Simulation summary

Q: What does r2SCANh give for PbLu2ZnO5 [Imm2, No. 44]?
A: The calculated band gap is 4.02 eV.

Task: estimate the r²SCAN result for CrVO4-type FePO4.
Answer: maximum local magnetic moment 3.89 Bohr magnetons, saturation magnetization 0.00 T and energy gain of the FM state over the most stable alternative spin configuration -37 meV per magnetic atom
In experiments on FePO4 (Pnma), the ordered moment is 4.15 μB (for Fe, at 2 K, by neutron diffraction, on a powder).

Q: What does r2SCAN+rVV10 give for Ni3Tl2S2 [R-3m, No. 166]?
A: The density is 9.14 g/cm³, the formation energy with respect to competing phases is -17 meV atom⁻¹, the crystal binding energy relative to isolated atoms is 4.01 eV atom⁻¹ and the total density of states (TDOS) at E_F is 0.52 per eV per atom.

Q: What does r2SCAN+U give for β-TeO3?
A: The E_form is -1.04 eV atom⁻¹.
Measurements on TeO3 (R-3c) find a formation enthalpy of -348 kJ/mol (298 K).